- monoclinic TiRuO4 in P21/c, No. 14, at 5 GPa: rSCAN magnetic moment 0.00 Bohr magnetons per atom
- Ag2CoGeO4 in Pc: PBE+U lattice parameter along the a axis 5.654 Å, unit-cell parameter b 5.667 Å, lattice parameter c 9.062 Å, interaxial angle β in the conventional cell 127.9 °
- face-centered cubic gold: DFT-PBEsol mass density 18.94 g/cc, lattice parameter along the a axis 4.103 Å; vs experiment: density = 19.3 g/cm³ (fc cubic, 293 K), a = 4.08 Å (fcc)
- monoclinic TiVMoSi6 in P2, No. 3: DFT-PBE mass density 4.967 g/cc, mean nearest-neighbour (NN) spacing 2.515 Å, lattice parameter along the a axis 4.650 Å, unit-cell parameter b 6.449 Å, lattice parameter c 4.667 Å, interaxial angle β in the conventional cell 119.8 °